Cs2MgCl4 [Fd-3m] by DD-r2SCANH with spin-orbit coupling → theoretical bandgap 8.0 eV
B2O3NH3 [R3] by an optimally tuned hybrid (PBE-based) → theoretical E_g,dir − E_g,fund (OT hybrid functional) 0.38 eV, short-range HFX fraction α_SR (tuned) 35.7 %, ⟨r²⟩ − ⟨r⟩² of the Wannier function used for tuning 1.50 Å²
Si3C2S2 [P42/nmc] by r2SCAN+D4 → net magnetization 0.0 μ_B/atom
Li2GeSe3 [Amm2] by r2SCAN+rVV10 → shear modulus 20 GPa, Young's modulus 50 GPa
NiGeO3 [P21/c], compare: mixture by LDA against the same mixture relaxed again → LDA energy relative to the mixture of competing phases 85 meV/atom
Au3AsS3(21-31) surface [R3c] by r2SCAN+rVV10 (remark: may be polar) → surface energy per unit area 0.6 J/m²
BeB2O4 [Pc] by HSE06 → theoretical lowest direct bandgap 10.48 eV
NaW2N3 [R-3m] by r²SCAN → cell volume per atom 10 Å³ per atom
Sc2TiC3 [P-3m1], spin-orbit: if heavy by r²SCAN → electron-phonon-coupling-weighted log-average phonon energy 42.6 meV, r2SCAN London penetration depth λ_L in the clean limit, including any SOC correction 43 nm, clean-limit coherence length (r2SCAN, with any SOC correction) 132 nm, r2SCAN Fermi-surface spread of the superconducting gap Δ_k, including any spin-orbit correction 73 %, electron–phonon coupling constant times mean square phonon energy (r2SCAN, including any spin–orbit correction) 1181 meV²
W4MoReO16F2 [C2/m] by r²SCAN → lowest plasma energy E_p over electric-field directions 2.48 eV, ω_p,mid/ω_p,max (principal values) 0.99, α_sol (flat surface) 54 %, daylight transmittance at a film thickness of 200 nm 11 %, Q_LSP (−ε′/ε″) at 555 nm 0.00, optical reflectance for 555 nm light 9 %
Mg3ZnO4 [Pm-3m] by r2SCAN+rVV10 → calculated density 4.49 g/cm^3, energy above the lowest-energy combination of other phases 17 meV/atom, E_coh per atom 4.98 eV/atom
Bi2Ge3Se6 [P21] by r2SCAN+D4 → cell volume per atom 27 Å³ per atom
AcTaO4 [P21/c] by r²SCAN → calculated density 9.13 g/cm^3, energy above the lowest-energy combination of other phases 13 meV/atom, E_coh per atom 7.30 eV/atom
Cr2ZrVO6 [R3] by r²SCAN → ΔE_f -2.7 eV/atom
BiZnAlSe4 [P4/nnc], (110) surface by r2SCAN+rVV10 → surface energy per unit area 0.4 J/m²
Cs3RbHf2O6 [Ama2], temperature: 300 by HSE06 → lattice thermal conductivity along the most conductive direction at 300 K from the Boltzmann transport equation with HSE06 1.51 W m⁻¹ K⁻¹, HSE06-BTE average κ_lat at 300 K with no isotope scattering 0.89 W m⁻¹ K⁻¹, 4-phonon scattering normalised by total scattering for heat-transporting modes at 300 K (phonon Boltzmann equation, HSE06 hybrid DFT) 25.0 %, mean free path above which phonons carry half of the heat at 300 K (Boltzmann transport, HSE06) 1.9 nm, HSE06 lattice thermal conductivity in the a direction at 300 K from the phonon BTE 1.51 W m⁻¹ K⁻¹, phononic thermal conductivity κ_ph parallel to the crystallographic b axis at 300 K from the BTE at the HSE06 level 0.50 W m⁻¹ K⁻¹
Cu2TiO4 [I41/amd] by r2SCAN+U → calculated density 5.07 g/cm^3, energy above the lowest-energy combination of other phases 67 meV/atom
Cs8Te [I4/m] by r2SCAN, from the optical spectrum → free-carrier plasma energy 2.06 eV
BeSiN2 [P-42c] by r²SCAN → cell volume per atom 8 Å³ per atom [experimental value: BeSiN2 (Pna21): volume = 8.36 Å³/atom (diffraction)]
Ta3H2 [Cccm] by r2SCAN+rVV10 → bulk modulus 219 GPa
Li4MgZr15N20 [P4/m] by r²SCAN → difference in reflectivity between polarization directions at a wavelength of 633 nm 0 points, imaginary part of the interband dielectric function averaged over 800–2500 nm 2.7, mean absorption cross section per unit volume of a small sphere in water at wavelengths from 700 to 1350 nm 31.8 μm² per μm³, mean absorption cross section per unit volume of a small sphere in water at wavelengths from 400 to 700 nm 6.8 μm² per μm³
CaIrO3 [Pnma], (121) surface by r²SCAN → surface energy per unit area 1.5 J/m²
Sc3HfN4 [P63/mmc] by r²SCAN → calculated density 6.72 g/cm^3, energy above the lowest-energy combination of other phases 74 meV/atom, D(E_F) 0.26 per eV per atom
CuSbTe [C2/m] by r2SCAN+rVV10 → net magnetization 0.0 μ_B/atom
Rb2AgI [P4/mmm] by r2SCAN+rVV10 → shear modulus 5 GPa, Young's modulus 13 GPa
TlSe-type TlInS2 [I4/mcm] by HSE06 → theoretical bandgap 1.4 eV [experimental value: TlInS2 (C2/c): band gap = 2.2 eV (indirect)]
NiPt2Al6 [P-3m1], wavelength: 532, thickness: 10 by PBEsol, from the optical spectrum → free-carrier plasma energy 7.23 eV
Cs2CdGeTe2Se2 [C2/c], temperature: 300 by Boltzmann equation in PET-MAD, on a structure that the potential relaxed and DFT didn't → mean ratio of phonon linewidth to phonon frequency at 300 K from the Boltzmann equation with MLIP force constants 9.66 %
RhSeBr [R3m] by vdW-DF-cx → cell volume per atom 22 Å³ per atom
rock-salt ZnO [Fm-3m] by r²SCAN → lattice contribution to the thermal conductivity at 300 K, maximized over direction (Boltzmann equation, r2SCAN functional) 10.15 W m⁻¹ K⁻¹
Pb6ZrTe8 [Fm-3m] by r2SCAN+rVV10 → calculated density 7.37 g/cm^3, energy above the lowest-energy combination of other phases 28 meV/atom, E_coh per atom 3.53 eV/atom
Ba3Nb4O12 [Im-3m] by anisotropic Eliashberg theory in r2SCAN → anisotropic Migdal–Eliashberg critical temperature T_c (r²SCAN, SOC-corrected where applicable) 0.0 K